{"compound": "CoZn", "space_group": "Pm-3m", "method": "optPBE-vdW", "energy of formation [eV/atom]": 0.04}
{"compound": "ordered AlSb₀.₅As₀.₅", "space_group": "P4/mmm, no. 123", "system": "ε_[110] = +1.2%, uniaxial", "method": "PBEsol", "volume [Å³/atom]": 20.9}
{"compound": "YMn₂SnSi", "space_group": "Cmcm, no. 63", "method": "r²SCAN+rVV10", "energy of formation [eV/atom]": -0.48}
{"compound": "Li3H3As2", "space_group": "Pm", "method": "r2SCAN", "energy of formation [eV/atom]": -0.34}
{"compound": "Cs₂SiS₃", "space_group": "C2/m, no. 12", "method": "r2SCAN", "lattice constant a [Å]": 13.80, "lattice constant b [Å]": 7.211, "lattice constant c [Å]": 10.00, "density [g/cm³]": 3.199, "mean distance to the nearest neighbour [Å]": 2.572, "β of the conventional cell [°]": 125.5}
{"compound": "Cd₅S₂SeTe₂", "space_group": "I-4m2, no. 119", "method": "PBEsol", "hole mass (harmonic mean over directions) [m_e]": 0.155, "shear modulus (Hill average) [GPa]": 15.26, "Young's modulus (Hill average) [GPa]": 41.57, "elastic constant C11 [GPa]": 77.67, "elastic constant C12 [GPa]": 31.44}
{"compound": "KInO2", "space_group": "P63/mmc", "method": "r²SCAN+D3(BJ)-ATM", "static permittivity": 9.3}
{"compound": "La₄Se₃O₄", "space_group": "Amm2, no. 38", "system": "-1.6% isotropic strain within the (010) plane", "experiment": "unstrained La4Se3O4 (Amm2): volume = 21.02 Å³/atom (298 K, diffraction)", "method": "LDA", "volume [Å³/atom]": 19.7}
{"compound": "MgZnY₄Sc₂N₂", "space_group": "I4/mmm, no. 139", "method": "HSE06", "calculated band gap [eV]": 0.00}
{"compound": "Pt2Si", "space_group": "I4/mmm", "method": "HSE06", "density of states within about 0.2 eV of the Fermi level [states/eV per atom]": 0.208, "mean Fermi velocity [10⁵ m/s]": 12.47}
{"compound": "ordered Pd₃Te₁.₅Se₀.₅", "space_group": "R3, no. 146", "method": "HSE06", "volume [Å³/atom]": 20.7}
{"compound": "Tl2PbCl6", "space_group": "P-3m1", "method": "PET-OMat-S (machine-learned potential)", "remark": "without LO-TO splitting", "top optical phonon [cm-1]": 249}
{"compound": "MgZnSnO₄", "space_group": "Imma, no. 74", "method": "HSE06+BSE", "refractive index at 589 nm with excitons": 1.980}
{"compound": "SrB2O4", "space_group": "Cccm", "method": "PBEsol", "transverse speed of sound in a polycrystal [km/s]": 3.817, "elastic Debye temperature [K]": 574.9}
{"compound": "Ba₄PBiO", "space_group": "I4mm, no. 107", "method": "SevenNet-l3i5 (machine-learned potential)", "energy of formation [eV/atom]": -1.44}
{"compound": "Mg₃ZnGe₂O₈", "space_group": "R-3m, no. 166", "method": "PBEsol", "mean electronic relative permittivity": 3.746, "long-wavelength refractive index (mean over directions)": 1.935, "birefringence (extraordinary less ordinary index)": -0.042}
{"compound": "ordered Mg₀.₂Cd₀.₈Se", "space_group": "R3m, no. 160", "method": "PBEsol", "bulk modulus [GPa]": 51}
{"compound": "Pt₂CuAl", "space_group": "P4/mmm, no. 123", "method": "PBEsol", "density of states within about 0.2 eV of the Fermi level [states/eV per atom]": 0.188, "mean Fermi velocity [10⁵ m/s]": 5.778, "shear modulus (Hill average) [GPa]": 93.79, "Young's modulus (Hill average) [GPa]": 246.7, "elastic constant C11 [GPa]": 333.0, "elastic constant C12 [GPa]": 156.5}
{"compound": "NiCuTe", "space_group": "F-43m, no. 216", "system": "pressure: 20 GPa", "method": "SevenNet-l3i5 (machine-learned potential)", "volume [Å³/atom]": 14.7}
{"compound": "Cs₂ThBr₅I", "space_group": "I4mm, no. 107", "system": "ε_[100] = +1.6%, uniaxial", "method": "PBEsol", "calculated band gap [eV]": 3.61}
{"compound": "Sc3Au2Zn", "space_group": "P4/mmm", "method": "PBEsol", "bulk modulus [GPa]": 103}
{"compound": "Pd₅AuIn₂", "space_group": "I4/mmm, no. 139", "method": "HSE06", "remark": "doubtful: it includes the strain energy of another functional's geometry", "energy of formation [eV/atom]": -0.61}
{"compound": "YIn₂ScO₆", "space_group": "P1, no. 1", "method": "r2SCAN", "volume [Å³/atom]": 13.3}
{"compound": "MgAuZn₂", "space_group": "I4/mmm, no. 139", "method": "PET-MAD-S 1.6 (machine-learned potential)", "elastic constant C44 [GPa]": 26.86, "Poisson's ratio (Hill average)": 0.370, "longitudinal speed of sound in a polycrystal [km/s]": 3.455, "transverse speed of sound in a polycrystal [km/s]": 1.567, "elastic Debye temperature [K]": 209.6}